Calculated properties

tetragonal Pb$_3$Ti$_2$SiO$_9$ (P4/mmm, no. 123) was studied in PBE0, where its calculated smallest direct gap equals 2.996 eV.

monoclinic Ta$_6$CN$_2$ (C2/m, no. 12) was studied in DFT-PBEsol, where its density of states within about 0.2 eV of the Fermi level equals 0.382 states/eV per atom.

Within DFT-r2SCAN, cubic Sc$_3$AlN$_4$ (P$\bar{4}$3m, no. 215) (+0.75% uniaxial strain along [110]) (remark: without LO-TO splitting) is found to have a highest zone-center phonon frequency of 637 cm⁻¹.

Within WC, Ti2CN (R-3m) (+3% biaxial strain in the (0001) plane) is found to have a density of states within about 0.2 eV of the Fermi level of 0.341 states/eV per atom and a mean Fermi velocity of 5.677 10⁵ m/s.

Within MACE-MPA-0 (machine-learned potential), CdZnSe2 (P-4m2) (+3% biaxial strain in the (001) plane) is found to have an energy relative to the unstrained cell of 6.575 meV/atom and a mean in-plane stress, positive in tension of 1.284 GPa.

cubic TiO$_2$ (Fd$\bar{3}$m, no. 227) (+1.2% biaxial strain in the (001) plane) was studied in DFT-PBEsol, where its lowest optical phonon at the zone centre (negative if imaginary) equals 43.13 cm⁻¹, its mean electronic relative permittivity equals 3.233, its long-wavelength refractive index (mean over directions) equals 1.798 and its birefringence (extraordinary less ordinary index) equals -0.031. As measured, unstrained TiO2 (phase not stated) has a refractive index of 2.584 (single crystal). As measured, unstrained TiO2 (rutile, P42/mnm) has an electronic permittivity of 7.37 (weighted mean over directions) and a size of the birefringence of 0.287 (visible).

Within DFT (LDA), SiO2 (P6222) is found to have a calculated smallest direct gap of 5.609 eV. In experiments on SiO2 (P42/mnm), the optical gap is 8.75 eV (single crystal, 290 K, optical absorption threshold).

Within PET-MAD-S 1.6 (machine-learned potential), InGaAl₄N₆ (#8) is found to have an elastic Debye temperature of 718.7 K.

Within DFT-PBEsol, tetragonal Pt$_2$NI (P$\bar{4}$m2, no. 115) is found to have a lowest optical phonon at the zone centre (negative if imaginary) of 73.83 cm⁻¹.

CaLa2NbO6 (P21/c) was studied in DFT-PBE (remark: doubtful), where its density of states within about 0.4 eV of the Fermi level equals 0.437 states/eV per atom.

Within DFT-HSE06, Rb2KAlF6 (Fm-3m) is found to have a calculated smallest direct gap of 8.883 eV.

Within DFT-PBEsol, CrTiWN3 (P-3m1) is found to have a density of states within about 0.4 eV of the Fermi level of 0.535 states/eV per atom, a spin polarisation near the Fermi level of 14.44 % and a largest spin moment on one atom of 1.981 μB.

A freestanding sheet of Hf$_2$S$_3$Se was studied in DFT-PBE (remark: without LO-TO splitting), where its highest zone-center phonon frequency equals 311 cm⁻¹.

orthorhombic CoPt$_3$Cu$_3$ (Imm2, no. 44) (+1.5% biaxial strain in the (001) plane) was studied in SevenNet-l3i5 (machine-learned potential), where its volume equals 14 Å³ per atom.

trigonal In$_4$Se$_3$S (P3m1, no. 156) was studied in PET-OMat-S+D3(BJ) (machine-learned potential), where its bulk modulus equals 28 GPa.

Within DFT-PBE, trigonal Ga$_3$SbAs$_2$ (P3m1, no. 156) is found to have a shear modulus (Hill average) of 33.39 GPa, a Young's modulus (Hill average) of 82.87 GPa, an elastic constant C11 of 100.6 GPa, an elastic constant C12 of 32.83 GPa, an elastic constant C13 of 24.68 GPa and an elastic constant C33 of 114.3 GPa.

hexagonal BeCe$_2$As$_2$Te (P$\bar{6}$m2, no. 187) (at 6 GPa) was studied in DFT-r2SCAN, where its net magnetic moment equals 0.3 μB per atom.

ferroelectric orthorhombic HfO$_2$ was studied in DFT-PBEsol, where its static dielectric constant equals 21. In the lab, HfO2 (orthorhombic ferroelectric, Pca21) shows a static permittivity of 30 (approximate value, polycrystalline film).

hexagonal SbTaC$_2$ (P6$_3$mc, no. 186) was studied in DFT (LDA) (remark: doubtful: it relaxed to a cell whose proportions differ from the given one's by over 8%), where its volume equals 18 Å³ per atom.

Within PW91, tetragonal Li$_3$AsTe$_4$ (I$\bar{4}$2m, no. 121) (on the lattice of Li3PTe4) is found to have a calculated band gap of 0.4 eV.

monoclinic HfZrAs$_2$P$_2$ (Pm, no. 6) (+2.4% uniaxial strain along [100]) was studied in DFT-PBE, where its lattice constant a equals 6.837 Å, its lattice constant b equals 3.587 Å, its lattice constant c equals 8.877 Å, its density equals 7.345 g/cm³, its mean distance to the nearest neighbour equals 2.656 Å and its shortest distance from As to its first shell of neighbours equals 2.564 Å.

Within DFT-PBEsol, Nb6AsP5 (Imm2) (+0.8% uniaxial strain along [010]) is found to have a longest distance from Nb to its first shell of neighbours of 2.584 Å and a mean transverse strain of -0.259 %.

Within DFT-PBEsol, rhombohedral TaSi$_7$C$_8$ (R3m, no. 160) (remark: doubtful) is found to have a density of states within about 0.4 eV of the Fermi level of 0.171 states/eV per atom.

Within DFT-PBEsol, hexagonal BaScBO$_3$F$_2$ (P$\bar{6}$2c, no. 190) is found to have a bulk modulus of 68 GPa.